- CaY (space group Pm-3m), uniaxially strained by -3% along [110]: PET-MAD-S 1.6 (machine-learned potential) cell volume per atom 36 A^3/atom
- ordered AlAs0.5Sb0.5 (space group P-4m2), +1% isotropic strain within the (001) plane: PBEsol lowest ω_opt(Γ) (< 0 if imaginary) 75.39 cm^-1
- YTaAg3Ga3 (space group P-4m2), (110) biaxial strain, ε_∥ = +1.5%, ε_⊥ = 0: r²SCAN (remark: doubtful) density of electronic states g(E) within roughly 0.2 eV on either side of the Fermi level 0.464 states/eV per atom
- Sn4Ge3C (space group Pm): PBEsol density of electronic states g(E) within roughly 0.2 eV on either side of the Fermi level 0.223 states/eV per atom
- MgZn5O6 (space group Cm), +0.8% isotropic strain within the (001) plane: PBE electron band mass 0.18 m₀
- ordered Hf0.125Ti0.875Si (space group Pmmm): LDA cell volume per atom 14 A^3/atom
- NbSe2, sheet, +1.5% uniaxial strain in its plane, at right angles to a shortest lattice vector, other dimensions held: PBE lowest ω_opt(Γ) (< 0 if imaginary) 122.7 cm^-1
- CdSe (space group Fm-3m): WC (remark: doubtful) density of electronic states g(E) within roughly 0.2 eV on either side of the Fermi level 0.201 states/eV per atom
- Cs2CuYCl6 (space group Fm-3m): PBEsol D_calc 3.884 g cm⁻³, mean distance to the closest neighbouring atom 2.745 Å, lattice constant a 10.26 Å, mean Y-site bond distance (CN = 6) 2.617 Å
- YCd4SbO4 (space group P4/mmm): LDA B_0 95 GPa
- Rb4TiSe4 (space group P-43m): PBEsol (remark: without LO-TO splitting) highest-frequency Γ mode without LO–TO splitting 330 cm^-1
- InBPAs (space group P3m1): PBEsol density of electronic states g(E) within roughly 0.2 eV on either side of the Fermi level 0.084 states/eV per atom
- Al3InP4 (space group Pm-3m): PBEsol density of electronic states g(E) within roughly 0.2 eV on either side of the Fermi level 0.447 states/eV per atom
- GaAl4Sb5 (space group Cm): LDA (remark: doubtful: it includes the strain energy of another functional's geometry) formation energy from the elements -0.2 eV/atom
- CrB-type CaSi (space group Cmcm), at 6 GPa: PBEsol lattice constant a 4.329 Å, length of lattice vector b 10.34 Å, c-axis lattice parameter 3.774 Å, D_calc 2.680 g cm⁻³, mean distance to the closest neighbouring atom 2.672 Å, shortest bond length from Si to its first coordination sphere 2.382 Å; vs observed: CaSi (Cmcm): a = 4.59, b = 10.795, c = 3.91 Å (diffraction, on the paper's own axes); CaSi (Cmcm) at ambient pressure: density 2.39 g/cm³
- Ti2CN (space group P4/mmm), +0.5% isotropic strain within the (100) plane: PET-OMat-S (machine-learned potential) total energy per atom referenced to zero strain 0.804 meV/atom, mean in-plane stress (negative in compression) 2.617 GPa
- Hg4S2SeTe (space group Pmmm): PBEsol formation energy from the elements -0.1 eV/atom
- ordered Sn0.25Ge0.25Si0.5O2 (space group Immm): MACE-MPA-0 (machine-learned potential) (remark: without LO-TO splitting) highest-frequency Γ mode without LO–TO splitting 874 cm^-1
- tetragonal Ru2Si3 (space group P-4c2), +1.5% biaxial strain in the (001) plane: PBEsol total energy per atom referenced to zero strain 7.329 meV/atom, mean in-plane stress (negative in compression) 5.748 GPa
- VPt2Se4Te2 (space group P-3m1), at a pressure of 4 GPa: PBE calculated energy gap 0.0 eV
- cristobalite-type BAsO4, +1.5% isotropic strain within the (110) plane: PBEsol (remark: without LO-TO splitting) highest-frequency Γ mode without LO–TO splitting 940 cm^-1
- ordered Ga0.5Al0.5As (space group Pmc21): r²SCAN hole eff. mass (directional harmonic avg.) 0.236 m₀
- YBi (space group Fm-3m), in the YSb lattice: PBE density of electronic states g(E) within roughly 0.2 eV on either side of the Fermi level 0.152 states/eV per atom, Fermi velocity averaged over the Fermi surface 8.090 10⁵ m/s, polycrystalline shear modulus in the Voigt-Reuss-Hill approximation 34.98 GPa, modulus of elasticity (Hill average) 90.08 GPa, elastic stiffness c11 173.2 GPa, elastic stiffness c12 19.45 GPa
- Fe (space group Fm-3m): PBE (remark: doubtful) cell volume per atom 10 A^3/atom; vs observed: volume 11.58 Å³/atom (diffraction)